Formula	Space group	Case	Method	Remark	Result	experimental value
CaCu5-type SrPt5	-	biaxially strained by +2.4% in the (10-10) plane, cell otherwise fixed	r²SCAN	-	calculated Eg 0.00 eV	-
damiaoite (PtIn2)	-	-	HSE	-	cell volume per atom 21.9 Å^3/atom	volume 21.37 Å³/atom (diffraction)
MnAl2	P4/mmm	-	r²SCAN	-	ρ_calc 3.692 g/cm3; mean distance to the closest neighbouring atom 2.524 Å; unit-cell parameter a 4.292 Å; lattice parameter c 2.660 Å; average Al-site bond length (15 nearest neighbors) 3.182 Å	-
Mo3 S1 Se3 Te2	Cm, No. 8	-	LDA	doubtful	conduction-band effective mass 0.55 m_e	-
NiAs-type AlAs	P63/mmc	-	GGA-PBEsol	-	density of states N(E) averaged over approximately EF ± 0.2 eV 0.214 states/eV per atom; average Fermi velocity 6.399 10⁵ m/s	-
AlPSiS	P3m1	-	r2SCAN+D3(BJ)	-	hole effective mass mh* harmonically averaged over directions 0.553 m_e	-
Cu1 In3 N2 S2	P-4m2, No. 115	-	GGA-PBEsol	-	formation energy per atom -0.22 eV/atom	-
Cd2 Mg1 O7 Zn4	Cm, No. 8	-1% biaxial strain parallel to (001)	HSE	without LO-TO splitting	maximum zone-center phonon frequency (no LO-TO splitting) 562 cm⁻¹	-
C2 Cs2 Mg1 O6	R-3m, No. 166	-	GGA-PBEsol	without LO-TO splitting	maximum zone-center phonon frequency (no LO-TO splitting) 1409 cm⁻¹	-
ordered ZnS0.25Te0.75	Pmm2, No. 25	-	MS0	doubtful: it includes the strain energy of another functional's geometry	formation energy per atom -0.50 eV/atom	-
Pt1 S2 Se2 Ti1	P-3m1, No. 164	P = 3 GPa	GFN1-xTB (tight binding)	doubtful: it relaxed to a cell whose proportions differ from the given one's by over 8%	calculated Eg 0.00 eV	-
NbIrCo	P63/mmc	at 4 GPa	r²SCAN	-	cell volume per atom 13.6 Å^3/atom	-